Computed values

Au2Ga2P2SbAs (P2, monoclinic) / r2SCAN+rVV10 / volume: 22.5 A^3/atom
W4ZnGeC2 (P-6m2) / TM / volume: 13.1 A^3/atom
MnSiO3 (R-3, rhombohedral) / PET-OMat-S (machine-learned potential) / volume: 9.9 A^3/atom; vs experimental value: MnSiO3 (P-1): volume = 11.60 Å³/atom (diffraction)
Sc5AgS8 (F-43m, cubic) / PET-MAD-S 1.6 (machine-learned potential) / volume: 22.1 A^3/atom
La3YBi4 (Cmmm, orthorhombic) / vdW-DF-cx / volume: 34.3 A^3/atom
Ga4As2PSb (I-4) / GFN1-xTB (tight binding) / volume: 24.7 A^3/atom
PbRuTeO6 (P312), at 2.5 GPa / MACE-MPA-0 (machine-learned potential) / volume: 14.5 A^3/atom
Y4Fe4BC3 (I4mm, tetragonal) / r²SCAN / volume: 15.1 A^3/atom
SrAu2SiS3Se (P1) / r²SCAN / volume: 24.8 A^3/atom
Mg2ZrO4 (Imma) / r²SCAN / volume: 11.8 A^3/atom
AuPd2In (I4/mmm, tetragonal) / PET-OMAD-S (machine-learned potential) / volume: 16.2 A^3/atom
monoclinic BaCO3 (P21/m, monoclinic) / r²SCAN / volume: 15.7 A^3/atom; vs experimental value: BaCO3 (Pnma): volume = 15.19 Å³/atom (diffraction)